Calculated properties

actinium nitride AcN (P63mc), under biaxial strain of +1.5% in the (0001) plane
functional: DFT-PBEsol
wavenumber of the lowest-lying optical phonon at the Brillouin zone centre (negative if imaginary): 66.37 1/cm

Mn6IrPd (P-6m2), -1.6% uniaxial strain along [0001]
functional: DFT-r2SCAN
electronic density of states near the Fermi level (within about 0.2 eV): 0.728 states/eV per atom

olivine Mg2SiO4, 1.5 GPa
functional: DFT-PBEsol
remark: without LO-TO splitting
ω_max(Γ): 973 1/cm
observed: Mg2SiO4 (Pnma) at ambient pressure: highest zone-centre phonon 987 cm⁻¹ (single crystal, infrared reflectivity)

lutetium indium gallium oxide LuInGa2O6 (P-3m1)
functional: DFT-PBEsol
remark: doubtful
computed minimum direct band gap: 2.205 eV

ZrNbCN (P4mm), +3% uniaxial strain along [001], other dimensions held
functional: DFT-r2SCAN
electronic density of states near the Fermi level (within about 0.4 eV): 0.379 states/eV per atom
stress along the uniaxial loading direction (positive for tension): 13.76 GPa

SnSi2O6 (C222)
functional: DFT-PBEsol
longest Si bond length in the first coordination shell: 1.624 angstrom

Ge2As2Te5 (P3m1), 29% unlike-species pairs, P3m1 ordering
functional: MACE-MPA-0 (machine-learned potential)
remark: doubtful: it includes the strain energy of another functional's geometry
energy relative to the P-3m1 ordering with 29% unlike pairs: -0.793 meV/atom

titanium molybdenum nitride TiMoN2 (P3m1), under biaxial strain of +2.4% in the (0001) plane
functional: DFT-PBE
mean atomic volume: 10.3 Å³ per atom

In6GeSSe4, 2D sheet
functional: PBE+D3(BJ)
remark: doubtful
vacuum work function: 4.40 eV

Al3SbAs2 (Imm2)
functional: revPBE
effective mass of electrons: 0.10 mₑ

CsInP2S6 (Imm2)
functional: DFT-PBEsol
mean atomic volume: 26.4 Å³ per atom

MnFePt6 (Fm-3m)
functional: DFT-r2SCAN
remark: not the ground state
electronic density of states near the Fermi level (within about 0.2 eV): 0.682 states/eV per atom
largest atomic spin magnetic moment: 4.009 μB

barium indium silicide BaIn4Si3 (P4/mmm)
functional: DFT (LDA)
electronic density of states near the Fermi level (within about 0.2 eV): 0.454 states/eV per atom

Sb2Te3 (R-3m), under biaxial strain of -1.5% in the (0001) plane
functional: DFT (LDA)
remark: without LO-TO splitting
ω_max(Γ): 173 1/cm
observed: unstrained Sb2Te3 (rhombohedral, R-3m): highest zone-centre phonon 165 cm⁻¹ (Raman spectroscopy)

tantalum tungsten carbide TaWC2 (R-3m)
functional: SCAN
electronic density of states near the Fermi level (within about 0.2 eV): 0.356 states/eV per atom
mean Fermi velocity ⟨vF⟩: 7.793 10⁵ m/s

hafnium zirconium sulfide Hf2ZrS6 (P-3m1)
functional: PBE+D3(BJ)
remark: without LO-TO splitting
ω_max(Γ): 347 1/cm